Simulation summary

When CaSnSiO<sub>5</sub> (space group C2/c, No. 15) is calculated with r²SCAN, the lattice constant a is 6.696 Å, the lattice constant b is 8.902 Å, the lattice constant c is 7.172 Å and the cell angle β is 113.50 degrees. Experimentally, it has a = 6.668 Å (X-ray diffraction, on the paper's own axes).
We ran SCAN on orpiment (arsenious sulfide) and found that its longitudinal speed of sound is 2.94 km/s, its transverse speed of sound is 1.69 km/s and its Debye temperature is 164 K. In the lab, As2S3 (amorphous) shows a longitudinal speed of sound of 2.6 km/s (298 K), a transverse speed of sound of 1.49 km/s (290 K) and a Debye temperature of 171 K (from elastic constants, sound velocities).
We ran r²SCAN+D4 on orthorhombic calcium dichloride (space group Pnnm, No. 58) and found that its volume is 27.6 Å³ per atom. As measured, it has a volume of 28.09 Å³/atom (diffraction).
When tetragonal scheelite bismuth vanadium tetraoxide is calculated with revPBE+D3, the volume is 12.8 Å³ per atom. In the lab, BiVO4 (Pbcn) shows a volume of 13.51 Å³/atom (diffraction).
When TiFe (space group Pm-3m) is calculated with BEEF-vdW, the spin moment of Ti is 0.00 μB and the spin moment of Fe is 0.00 μB.
When orthoferrite YbFeO3 (space group Pnma) is calculated with HSE, the theoretical least direct gap is 3.66 eV. When it is measured, the optical gap is 2.1 eV (orthorhombic).
We ran G₀W₀@r²SCAN+U with spin-orbit coupling on cadmium thiochromite thiospinel (r2SCAN-optimized structure) and found that its theoretical band gap is 2.33 eV. As measured, it has an optical gap of 1.57 eV (spinel, optical measurements).
When BeAl6O10 (space group P21/c) is calculated with r²SCANh, the lattice constant a is 8.899 Å, the lattice constant b is 13.781 Å, the lattice constant c is 9.526 Å and the cell angle β is 90.03 degrees.
When caesium hexafluorohafnate (space group P-3m1, No. 164) is calculated with GGA-PBEsol, the lattice constant a is 6.340 Å and the lattice constant c is 5.000 Å. In the lab, Cs2HfF6 (P-3m1) shows a = 6.39, c = 5 Å (hexagonal, powder, X-ray diffraction card).
When rock-salt ZrC (space group Fm-3m) is calculated with rev-vdW-DF2, the lattice constant a is 4.695 Å. Experiment gives it a = 4.685 Å.
We ran vdW-DF2 on Cu<sub>2</sub>MnIn (space group Fm-3m, No. 225) and found that its net magnetic moment is 0.94 μB per atom. When it is measured, the saturation moment per atom is 0.988 μB (L21, spontaneous magnetisation at 4.2 or 5 K).
When RbCu2VS4 (space group Ama2) is calculated with HSE06+D3, the lattice constant a is 7.202 Å, the lattice constant b is 17.754 Å and the lattice constant c is 5.345 Å. As measured, it has a = 7.382, b = 18.187, c = 5.413 Å (293 K, diffraction, on the paper's own axes).
When TmIn3 (space group Pm-3m) is calculated with r²SCANh, the volume is 23.9 Å³ per atom. As measured, it has a volume of 22.10 Å³/atom (diffraction).
We ran DFT-LDA on KYbSiS4 (space group P21) and found that its volume is 22.2 Å³ per atom. Measurements on KYbSiS4 (P21) find a volume of 24.10 Å³/atom (298 K, diffraction).
We ran optB88-vdW on tetragonal Mo5Si3 (space group I4/mcm) and found that its volume is 14.5 Å³ per atom. As measured, it has a volume of 14.17 Å³/atom (diffraction).
We ran r²SCAN+rVV10 on rock-salt VN (space group Fm-3m) (remark: in its own antiferromagnetic order) and found that its net magnetic moment is 0.00 μB per atom.